DFT results

tetragonal Na2TeCl4Br2 (space group I4/mmm) by DFT (r2SCAN) -> atomic volume 29.4 Å³ per atom
orthorhombic Sr2IrPtGa4 (space group Amm2), +1.5% isotropic strain within the (001) plane by DFT (r2SCAN) -> atomic volume 22.0 Å³ per atom
TiGaCl6 (space group R-3) by hybrid DFT (HSE06) -> atomic volume 22.6 Å³ per atom
orthorhombic Li2BaPH (space group Cmcm) by SevenNet-0 (machine-learned potential) -> atomic volume 18.5 Å³ per atom
Mn3Sn (space group Pm-3n) by DFT (PBEsol) (remark: not the ground state) -> atomic volume 13.1 Å³ per atom; vs experimental value: Mn3Sn (P63/mmc): volume = 15.77 Å³/atom (diffraction)
trigonal TiPtSe2Te2 (space group P3m1), uniaxial [1-100] strain of -1.5% by r2SCAN+D3(BJ) -> atomic volume 24.5 Å³ per atom
TiCo3CuAl (space group Amm2) by SOGGA -> atomic volume 11.6 Å³ per atom
tetragonal LaNiCuSi2 (space group P4/nmm), +1% isotropic strain within the (001) plane by DFT (r2SCAN) -> atomic volume 16.7 Å³ per atom
orthorhombic YLu2Sc3Pd6 (space group Immm), uniaxial [001] strain of -0.5% by hybrid DFT (HSE06) -> atomic volume 19.4 Å³ per atom
monoclinic In8Bi2AsP3 (space group Pm) by DFT (PBEsol) -> atomic volume 24.5 Å³ per atom
rhombohedral RuAgF6 (space group R-3), uniaxial [0001] strain of +1.2% by hybrid DFT (HSE06) -> atomic volume 17.1 Å³ per atom
Ir3Fe3Pd (space group Cmcm), at 6 GPa by PET-OMat-S (machine-learned potential) -> atomic volume 12.7 Å³ per atom
Ag4Co3IrTe8 (space group R-3m) by DFT (r2SCAN) -> atomic volume 25.7 Å³ per atom
CsCl-type MnNi by PET-OMat-S (machine-learned potential) -> atomic volume 12.4 Å³ per atom; vs experimental value: volume = 13.23 Å³/atom (diffraction)
CaLa2Zn6 (space group P6/mmm) by DFT (r2SCAN) -> atomic volume 22.5 Å³ per atom
rhombohedral Pb4SnS2Se3 (space group R-3m), -1% isotropic strain within the (0001) plane by DFT (PBEsol) -> atomic volume 26.6 Å³ per atom
orthorhombic indium orthotantalate (InTaO4) (space group Cmcm), -1.6% isotropic strain within the (001) plane by hybrid DFT (HSE06) -> atomic volume 14.7 Å³ per atom; vs experimental value: unstrained InTaO4 (P2/c): volume = 11.98 Å³/atom (diffraction)
monoclinic C2F6Se (space group P2_1/m), under 1.5 GPa by HSE06+D3 (remark: doubtful: two programs disagree under rev-vdW-DF2) -> atomic volume 13.4 Å³ per atom
Ga2CO (space group R-3m) by DFT (r2SCAN) -> atomic volume 11.0 Å³ per atom
tetragonal HfZr2Pt4As4 (space group I-42m) by PET-OMAD-S (machine-learned potential) -> atomic volume 20.4 Å³ per atom
orthorhombic NaKMg2BiSb (space group Aem2) by hybrid DFT (HSE06) -> atomic volume 30.8 Å³ per atom
orthorhombic BaSrMgS2I2 (space group Cmcm) by PET-OMat-S (machine-learned potential) -> atomic volume 31.5 Å³ per atom
tetragonal Ti2ZnGa (space group P4/mmm) by TM -> atomic volume 15.1 Å³ per atom
MgCd2SSe2 (space group Imm2) by hybrid DFT (HSE06) -> atomic volume 26.8 Å³ per atom